{"compound": "phosphorus (P)", "space_group": "#12", "method": "GW (G0W0 from r2SCAN)", "theoretical band gap [eV]": 4.27, "lab value": "P (black phosphorus): band gap = 0.3 eV (multilayer)"}
{"compound": "Sn2Na2Se3", "space_group": "#199", "method": "HSE06", "theoretical band gap [eV]": 1.27}
{"compound": "CuY2CsS4", "space_group": "#63", "method": "an optimally tuned hybrid with spin-orbit coupling", "theoretical band gap [eV]": 2.62}
{"compound": "NiMoP8", "space_group": "#163", "method": "r2SCAN", "theoretical band gap [eV]": 0.00}
{"compound": "HgLiRbS2", "space_group": "#119", "method": "HSE06", "theoretical band gap [eV]": 2.05}
{"compound": "FeCuPb2Sr2O6", "space_group": "#30", "method": "r2SCAN+U", "theoretical band gap [eV]": 1.58}
{"compound": "RuNdBr", "space_group": "#164", "method": "HSE06", "remark": "4f levels left out", "theoretical band gap [eV]": 0.00}
{"compound": "aluminate sodalite Al6Ca4O12Te", "method": "r2SCAN", "theoretical band gap [eV]": 3.67}
{"compound": "MgZr4O9", "space_group": "C2/m", "method": "r2SCAN", "theoretical band gap [eV]": 4.28}
{"compound": "SbTeBr", "space_group": "#62", "method": "HSE06", "theoretical band gap [eV]": 1.45}
{"compound": "HfZrSb", "space_group": "Pnma", "method": "r2SCAN", "theoretical band gap [eV]": 0.00}
{"compound": "In2V2O7", "space_group": "Cm", "method": "HSE06", "theoretical band gap [eV]": 2.24}
{"compound": "wurtz-stannite CdAg2SiS4", "method": "HSE06", "theoretical band gap [eV]": 2.21, "lab value": "band gap = 2.56 eV (powder, diffuse reflectance)"}
{"compound": "Ra2GeS4", "space_group": "#62", "method": "r2SCAN+rVV10", "theoretical band gap [eV]": 2.90}
{"compound": "Cd2GeSiP4", "space_group": "I-4", "method": "HSE06", "theoretical band gap [eV]": 2.08}
{"compound": "GaY2As", "space_group": "#63", "method": "r2SCAN", "theoretical band gap [eV]": 0.00}
{"compound": "InZnAgTe3", "space_group": "#20", "method": "HSE06", "theoretical band gap [eV]": 1.27}
{"compound": "suolunite (Ca2Si2O5(OH)2·H2O)", "space_group": "#43", "method": "r2SCAN+rVV10", "theoretical band gap [eV]": 5.98}
{"compound": "ZnPbF6", "space_group": "#148", "method": "HSE06", "theoretical band gap [eV]": 4.09}
{"compound": "YInP2O8", "space_group": "#119", "method": "HSE06", "theoretical band gap [eV]": 5.29}
{"compound": "Ag3SbTe3", "space_group": "Pnma", "method": "r2SCAN+rVV10", "theoretical band gap [eV]": 0.95}
{"compound": "BaAl2Te2Se2", "space_group": "Cccm", "method": "r2SCAN", "theoretical band gap [eV]": 2.53}
{"compound": "chalcopyrite AGSe", "method": "r2SCAN", "theoretical band gap [eV]": 0.84, "lab value": "band gap = 1.83 eV"}
{"compound": "cubic SrRbCl3", "method": "HSE06", "theoretical band gap [eV]": 5.95}
{"compound": "indium metaphosphate (InP3O9)", "space_group": "#9", "method": "HSE06", "theoretical band gap [eV]": 6.67, "lab value": "InP3O9 (phase not stated): band gap = 5.6 eV"}
{"compound": "Ag3SrF6", "space_group": "#65", "method": "HSEsol", "theoretical band gap [eV]": 1.96}
{"compound": "Al5NbTi2", "space_group": "#139", "method": "r2SCAN", "theoretical band gap [eV]": 0.00}
{"compound": "CaGeTe2", "space_group": "Pm", "method": "HSE06 with spin-orbit coupling", "theoretical band gap [eV]": 1.13}
{"compound": "InNi2Ti2", "space_group": "#136", "method": "HSE06", "theoretical band gap [eV]": 0.00}
{"compound": "LaBi3S6", "space_group": "P21/m", "method": "HSE06", "theoretical band gap [eV]": 1.88}
{"compound": "NbZr4Te4", "space_group": "#87", "method": "r2SCAN", "theoretical band gap [eV]": 0.00}
{"compound": "chlorogermane (GeH3Cl)", "space_group": "#36", "method": "HSE06", "theoretical band gap [eV]": 5.88}